DFT-LDA predicts that PtCoCu6 (space group P4/mmm) (+1.6% biaxial strain in the (001) plane) has a calculated E_gap of 0.0 eV.
HSE06 hybrid DFT gives Cd4SSe2Te (space group P-4m2) a calculated E_gap of 1.5 eV.
r²SCAN+rVV10 predicts that PdAuP2 (space group P-3m1) (at 2 GPa) has a calculated E_gap of 0.0 eV.
r²SCAN+rVV10 predicts that Pt2Ni3Si4 (space group P3m1) has a calculated E_gap of 0.0 eV.
In the lab, ZnTe (cubic, F-43m) shows a band gap of 2.2 eV (298 K). QSGW predicts that ZnTe (space group P6422) has a calculated E_gap of 1.8 eV.
HSEsol gives AlB2N3 (space group Cmc21) a calculated E_gap of 6.2 eV.
rev-vdW-DF2 predicts that Sn4Se3Te (space group Pm) has a calculated E_gap of 0.4 eV.
optPBE-vdW gives FeCdSn5 (space group Ama2) a calculated E_gap of 0.0 eV.
DFT (PBEsol) predicts that Cd2Hg4S3Se3 (space group P3m1) (+3.6% biaxial strain in the (0001) plane) (remark: doubtful: the gap is so narrow that the bands may be crossed or inverted) has a calculated E_gap of 0.0 eV.
DFT (PBEsol) gives CeGa (space group Cmcm) a calculated E_gap of 0.0 eV.
GW (G0W0 from r²SCAN) gives PbN3Cl (space group P21/m) a calculated E_gap of 4.4 eV.
GW (G0W0 from r²SCAN) gives a 2D form of W2S3Te a calculated E_gap of 2.5 eV.
HSE03 gives Mn2Co2Pd2GaAl (space group P-4m2) a calculated E_gap of 0.0 eV.
DFT (PBEsol) gives GaSc2B2P4N (space group Imm2) a calculated E_gap of 0.0 eV.
HSE06 hybrid DFT predicts that MgScAl6 (space group P4/mmm) (+0.5% biaxial strain in the (001) plane) has a calculated E_gap of 0.0 eV.
DFT (PBEsol) gives Cu3In2Sn3 (space group R-3m) (on the lattice of Ag3In2Sn3) a calculated E_gap of 0.0 eV.
r2SCAN meta-GGA gives WCu2Al8 (space group C2/m) a calculated E_gap of 0.0 eV.
HSE06+D3 gives C7H4F2Se (space group P21/m) (at 0.5 GPa) a calculated E_gap of 2.0 eV.
HSE06+D3 gives CAl4Cl6O (space group R3m) (at 1 GPa) a calculated E_gap of 3.3 eV.
B3LYP gives ScBiS3 (space group R3c) (-2% biaxial strain in the (0001) plane) a calculated E_gap of 2.7 eV.
When CaIrO3 (post-perovskite, Cmcm) is measured, the band gap is 0.34 eV (resistivity). r2SCAN meta-GGA predicts that CaIrO3 (space group P6322) has a calculated E_gap of 0.0 eV.
HSE06 hybrid DFT gives Mn6ZnSn (space group Pm) a calculated E_gap of 0.0 eV.
r²SCAN+rVV10 gives MoReS4 (space group P21/m) a calculated E_gap of 0.0 eV.
DFT (PBEsol) gives PbVS3 (space group Cmc21) (on the lattice of BaVS3) a calculated E_gap of 0.0 eV.